Q: What does HSE06 hybrid DFT give for PdCu4 (I4/m) (+2.25% strain applied along the [001] axis)?
A: The atomic volume is 13 Å³ per atom.
When unstrained PdCu4 (P42/m) is measured, the volume is 12.44 Å³/atom (diffraction).

Q: What does PET-OMAD-S (machine-learned potential) give for Cd2SnS3 (P-3m1)?
A: The atomic volume is 21 Å³ per atom.